PBE predicts that Ba₃Y₄O₉ in R3 has a ρ_calc of 5.47 g/cc, an energy above the lowest-energy combination of other phases of 4 meV atom⁻¹ and an atomisation energy per atom of 6.35 eV/atom.

PET-OMAD, Reuss's bound at 300 K (on a structure that the potential relaxed and DFT didn't) predicts that K4Zn3Ga2Sb3 in P-6m2 has a MLFF Reuss bound on the bulk modulus at T = 300 K of 20 GPa.

r2SCAN predicts that Ti6Co16Si7 in Fm-3m has a cell volume per atom of 11.7 A^3/atom.

G0W0 with the Bethe-Salpeter equation (from r²SCAN) gives ScAl(SH)₂S₂ in P1 (remark: estimated for the indirect exciton, with the direct one at 3.74 eV) a computed G0W0+BSE optical gap of 3.64 eV.

HSE06 predicts that Ba₃HgTa₂O₉ in P-3m1 has a cell volume per atom of 14.8 A^3/atom.

r2SCAN predicts that La2Mo5N9 in P4/mmm has a formation enthalpy of -0.82 eV/atom.

r²SCAN+rVV10 predicts that CoPt₃Sn₂Se₁₂ in P2 has a ρ_calc of 7.40 g/cc, an energy above the lowest-energy combination of other phases of 32 meV atom⁻¹, an atomisation energy per atom of 3.90 eV/atom and a density of states at the Fermi level of 0.30 per eV per atom.

In experiments on LiInS2 (orthorhombic, Pna21), the density is 3.54 g/cm³. PBE gives lithium indium disulfide in R32 a ρ_calc of 2.64 g/cc and an atomisation energy per atom of 3.38 eV/atom.

r2SCAN gives LiPaO₃ in P6₃/mmc a ρ_calc of 7.96 g/cc and an atomisation energy per atom of 6.66 eV/atom.

r²SCAN+rVV10 predicts that B₂P₃ in Cmc2₁ has a cell volume per atom of 13.3 A^3/atom.

r²SCAN+U+rVV10 gives MnMoBr₆ in R3 a cell volume per atom of 27.9 A^3/atom.

HSE06 predicts that Cd3AsI3 in Amm2 has a computed E_gap of 1.65 eV.

HSE06 gives CaMg₄ZnP₄ in Pm a computed E_gap of 1.99 eV.

r2SCAN gives USbP in P4/nmm a largest local moment of 2.01 μ_B, a saturation magnetization of 0.00 T, an absolute spin polarisation at the Fermi level of 0.0 % and a FM stabilisation energy against the most favourable competing order of -9 meV per magnetic atom.

Measurements on EuPb3 (Pm-3m) find a formation enthalpy of -41.94 kcal/mol (AuCu3 type, 298 K, DTA). r2SCAN gives EuPb3 in Pm-3m a formation enthalpy of -0.49 eV/atom.

r2SCAN predicts that Lu₂Cr₄Al₃C₃ in C2/m has a bulk modulus B of 145 GPa.

r2SCAN predicts that Mn(IO3)2 in P21 has a cell volume per atom of 15.4 A^3/atom.

r2SCAN predicts that Li₄Ca₃O₂(BO₃)₂ in C2/m has a magnetic moment of 0.00 μB/atom.

DFT (HSE06) gives MnFeF₆ in P-1 (start: HSE06) a HSE06 band gap before the G0W0 quasiparticle correction of 2.76 eV.

r²SCAN+U predicts that Rb₂NiPdF₆ in P4/mmm has a largest local moment of 1.72 μ_B, a saturation magnetization of 0.00 T and a FM stabilisation energy against the most favourable competing order of -201 meV per magnetic atom.

r²SCAN+rVV10 predicts that Mg₂CdAs₂ in Cm has a magnetic moment of 0.00 μB/atom.

PBE predicts that Ti₄Nb₃Ga in P4/mmm has a magnetic moment of 0.00 μB/atom.

When Sr2Pd2In (C2/c) is measured, the volume is 25.54 Å³/atom (diffraction). r2SCAN gives Sr₂Pd₂In in C2/c a cell volume per atom of 25.7 A^3/atom.

PBE gives LiMn₃Fe₃P₄ in P-6m2 a magnetic moment of 0.76 μB/atom.